Within DFT-LDA, Hg7Se6Te (R3m) is found to have a calculated band gap of 0.0 eV.
Ti3In (I4/mmm) (+2% [001] uniaxial strain, lateral dimensions fixed) was studied in GGA-PBEsol, where its calculated band gap equals 0.0 eV.
Within DSH, In2ScAsS3 (Cm) is found to have a calculated band gap of 2.2 eV.
Within TASK, ordered HgS0.25Se0.75 (Cm) (remark: doubtful: so small a gap may close between the k-points) is found to have a calculated band gap of 0.0 eV.
Within GGA-PBEsol, Y3Ir2Zn (P4/mmm) (constrained to the Y3Ir2Au lattice) is found to have a calculated band gap of 0.0 eV.
Within MN12-SX, strontium oxide (SrO) (P6_3/mmc) is found to have a calculated band gap of 4.2 eV. In experiments on SrO (Fm-3m), the band gap is 5.8 eV.
In3Ga2P2Sb3 (C2) (+1.6% biaxial strain in the (010) plane, other dimensions held) was studied in evGW@r²SCAN, where its calculated band gap equals 0.6 eV.
Within HSE, RbAuS2 (P4/mbm) is found to have a calculated band gap of 2.2 eV.
LaMo2Ga2C (P4/mmm) (constrained to the LaMo2Si2C lattice) was studied in vdW-DF3-opt2, where its calculated band gap equals 0.0 eV.
Within HSE, BaSrSeSO8 (P3m1) is found to have a calculated band gap of 6.2 eV.
Within MVS, SnGeO4 (Cmmm) (+1.5% biaxial strain in the (001) plane) is found to have a calculated band gap of 2.0 eV.
Within GGA-PBEsol, CaMn2Sb2 (P21/m) is found to have a calculated band gap of 0.0 eV.
Within HSE06+D3(BJ), BaBi2O4 (C2/m) (3 GPa) is found to have a calculated band gap of 3.5 eV.
barium thioaluminate (BaAl2S4) (I422) was studied in mTASK, where its calculated band gap equals 6.0 eV. Experimentally, BaAl2S4 (cubic, Pa-3) has a band gap of 4.1 eV.
BaSr3Li3AgAs4 (Cm) was studied in HSE, where its calculated band gap equals 1.4 eV.
Within HSE, NbCo2Zn (Fm-3m) (+2.4% (001) biaxial strain, out-of-plane dimension fixed) is found to have a calculated band gap of 0.0 eV.
Within PBEsol+D3(BJ), Ba2MgO3 (P-3m1) is found to have a calculated band gap of 2.0 eV.
Within HSE, NaCuHgSnSe4 (I-4) (ε_biax = -2.4% in the (110) plane) is found to have a calculated band gap of 1.0 eV.
Within HSEsol, KAuTe (F-43m) is found to have a calculated band gap of 0.0 eV.
Within r²SCANh, Pd2P4S5O7 (P1) is found to have a calculated band gap of 2.4 eV.
InGaN2 (P-4m2) (at 15 GPa) was studied in GLLB-SC, where its calculated band gap equals 1.5 eV. Measurements on In0.5Ga0.5N (alloy, wurtzite, P63mc) find a band gap of 1.75 eV (film, 295 K, optical absorption).
Within rSCAN, Ba2HfPtO6 (Fm-3m) is found to have a calculated band gap of 2.0 eV.
β-NiMn was studied in BLYP, where its calculated band gap equals 0.0 eV. Measurements on NiMn (L1_0, P4/mmm) find a band gap of 0 eV (a metal, no gap).
Y2SH4 (R-3m) was studied in r²SCAN, where its calculated band gap equals 1.5 eV.